First-principles data

## C$_{6}$H$_{20}$Cl$_{2}$N$_{2}$O$_{10}$ (space group C2/c), at 1.5 GPa
PBE0-1/3 results
calculated band-gap energy: 9.51 eV

## K$_{2}$MnCl$_{4}$Br$_{2}$ (space group I4/mmm)
N12 results
calculated band-gap energy: 0.95 eV

## KFeSe$_{3}$ (space group R$\bar{3}$m)
PBEsol+DMFT results
calculated band-gap energy: 0.00 eV

## Mg$_{2}$ZrHfN$_{4}$ (space group P2/m)
PBE0 results
calculated band-gap energy: 2.79 eV

## CrMn$_{2}$Al$_{5}$ (space group I4/mmm)
r2SCAN meta-GGA results
calculated band-gap energy: 0.00 eV

## Ni$_{3}$Au$_{2}$Zn$_{3}$ (space group P$\bar{4}$m2), uniaxial [001] strain of -0.75%
GGA-PBEsol results
calculated band-gap energy: 0.00 eV

## VN (space group I41md)
HSE06 hybrid DFT results
calculated band-gap energy: 0.40 eV
experiment: VN (NaCl type, Fm-3m): band gap = 0 eV (a metal, no gap)

## chalcopyrite MgSiAs$_{2}$, +0.75% shear, axes [100] and [001]
TASK results
calculated band-gap energy: 2.13 eV
experiment: unstrained MgSiAs2 (I-42d): band gap = 1.83 eV

## InGa$_{4}$AlN$_{6}$ (space group P3)
HSE06 hybrid DFT results
calculated band-gap energy: 3.02 eV

## RuIr$_{2}$Ge (space group Fm$\bar{3}$m)
WC results
calculated band-gap energy: 0.00 eV

## TiRu2Si (space group Fm-3m)
AM05+SOC results
calculated band-gap energy: 0.00 eV
experiment: band gap = 0.24 eV (polycrystal)

## Ta$_{4}$ReWMnCu (space group Pmm2)
HSE06 hybrid DFT results
calculated band-gap energy: 0.00 eV

## MnGaAl (space group P4$_{2}$/mmc)
BEEF-vdW results
calculated band-gap energy: 0.00 eV

## C7H6ClNO2 (space group P-1), at 6 GPa
HSE06+D3 results
calculated band-gap energy: 4.28 eV

## Hg5SeTe4 (space group I-4m2), +5.4% shear strain between [001] and [110]
r2SCAN meta-GGA results
calculated band-gap energy: 0.00 eV

## Tl2MnSnTe4 (space group I-42m), -1% biaxial strain in the (001) plane
r2SCAN meta-GGA results
calculated band-gap energy: 0.76 eV